DFT results

orthorhombic CdHg2MgSe4 [Pmm2]; DFT-HSE06; heat of formation -0.69 eV per atom
tetragonal AlN7Sc6 [I4/mmm], at p = 1.5 GPa; DFT-HSE06; computed minimum direct band gap 0.981 eV
monoclinic AgF6S16Sb [C2/c], at p = 0.5 GPa; DFT (LDA); directionally averaged hole effective mass (harmonic mean) 2.283 m_0
AlB2-type chromium diboride [P6/mmm], (0001) in-plane biaxial strain of +3%, no out-of-plane cell relaxation; PBEsol+DMFT; computed band-gap energy 0.00 eV [measured: unstrained CrB2 (P6/mmm): band gap = 0 eV (a metal, no gap)]
orthorhombic barium cuprate [Cmmm], +0.8% axial strain in the [010] direction; BEEF-vdW; volume 16.1 Å3/atom
2H-copper(I) gallium oxide [P63/mmc]; DFT-PBEsol; lattice parameter a 2.974 angstrom; lattice constant c 11.43 angstrom; density 6.270 g/cm³; average distance from each atom to its closest neighbor 1.882 angstrom; minimum first-shell distance around O 1.845 angstrom; maximum first-shell O–neighbour separation r_max 1.993 angstrom [measured: CuGaO2 (R-3m): density = 6.034 g/cm³ (X-ray)]
orthorhombic CoGaV2 [Immm]; DFT-PBEsol; DOS within ~0.2 eV of EF 0.878 states/eV per atom; Fermi-surface average of vF 2.579 10⁵ m/s
triclinic C10H6Cl2AuI4N2 [P-1]; r²SCAN+rVV10; DOS within ~0.4 eV of EF 0.112 states/eV per atom
orthorhombic manganese(II) selenate [Cmcm], (001) in-plane biaxial strain of -2.25%, no out-of-plane cell relaxation; revTPSS; total magnetic moment per atom 0.83 μB/atom
trigonal Al6Cu3Ir [P3m1]; SCAN (remark: doubtful: it includes the strain energy of another functional's geometry); heat of formation -0.53 eV per atom
cubic Hg3S4Zn [P-43m]; DFT-r2SCAN; computed minimum direct band gap 0.398 eV
orthorhombic Ba2CoCuN2 [Pmmm], at the lattice parameters of Ca2CoCuN2; BLYP; computed band-gap energy 0.00 eV